DFT results

As measured, MnBr2 (P-3m1) has an ordered moment of 5 μB (CdI2 type, for Mn). Within r2SCAN+D3, manganese dibromide [P-3m1, no. 164] (remark: D3 may have made this false) is found to have a m$_{spin}$(Mn) of 4.49 Bohr magnetons.
Experimentally, MnAl2O4 (Fd-3m) has an ordered moment of 3.3 μB (spinel, for Mn, neutron diffraction). galaxite (manganese aluminum oxide) was studied in PBE0, where its m$_{spin}$(Mn) equals 4.01 Bohr magnetons.
When HoMnO3 (P63cm) is measured, the ordered moment is 3.5 μB (hexagonal, for Mn, 4.2 K). Within AM05, hexagonal holmium manganite [P6$_3$cm, no. 185] (remark: 4f moments left out) is found to have a m$_{spin}$(Mn) of 3.01 Bohr magnetons.
Measurements on TlMnCl3 (phase not stated) find an ordered moment of 4.7 μB (for Mn, 4.2 K, neutron diffraction). Within r2SCANh, cubic thallium manganese trichloride is found to have a m$_{spin}$(Mn) of 4.44 Bohr magnetons.
In the lab, MnTiO3 (R-3) shows an ordered moment of 4.55 μB (for Mn, at 4.2 K, by neutron diffraction). Within PBEsol with its own U and V, pyrophanite (MnTiO3) [R-3] (on the r2SCAN+U structure) is found to have a m$_{spin}$(Mn) of 4.18 Bohr magnetons.
Experiment gives MnPtSn (F-43m) an ordered moment of 3.52 μB (cubic half-Heusler, for Mn, 2 K, powder neutron diffraction). half-Heusler MnPtSn [F-43m, no. 216] was studied in SCAN, where its m$_{spin}$(Mn) equals 4.09 Bohr magnetons.
L21 Cu$_2$MnIn was studied in vdW-DF3-opt2, where its m$_{spin}$(Mn) equals 3.55 Bohr magnetons.
As measured, MnWO4 (P2/c) has an ordered moment of 4.5 μB (wolframite, monoclinic P2/c, for Mn, 9 K, neutron diffraction). Within MS2, wolframite-type manganese(II) tungstate is found to have a m$_{spin}$(Mn) of 4.02 Bohr magnetons.